formula, space group, lab value, theory, formation energy [eV/atom]
CsKPa2Si4O14, "Amm2, No. 38", -, r²SCAN, -3.21
Zn2MnO3, "Cmc21, No. 36", -, r²SCAN, -1.71
SrMnH8, P42/nmc, -, PBE, -0.13
U2TiO6, "P2/c, No. 13", -, r²SCAN, -3.54
CdI2, "R-3m, No. 166", CdI2 (hexagonal): formation enthalpy = -203.3 kJ/mol (298 K), HSE06+D3, -0.68
Cd2AsCl, "P-4m2, No. 115", -, r²SCAN+rVV10, -0.57
Rb2LiVO4, "I-4, No. 82", -, r²SCAN, -2.41
K2SrP4O12, "I-4, No. 82", -, r²SCAN, -2.60
KVN2, "Cmce, No. 64", -, r²SCAN, -0.93
Cu2WO5, "P-1, No. 2", -, r²SCAN, -1.48
TiSBr, "F-43m, No. 216", -, r²SCAN+rVV10, -1.54
CaYB8, "Cmmm, No. 65", -, PBE, -0.50
SrMnF4, Cmc21, -, PBE, -3.09
K2GeF6, P-3m1, "formation enthalpy = -2603 kJ/mol (at 298 K, by solution calorimetry)", r²SCAN, -3.00
FeBe4Si, "F-43m, No. 216", -, r²SCAN, -0.16
Hf3Cu2P4, P-3m1, -, r²SCAN, -1.00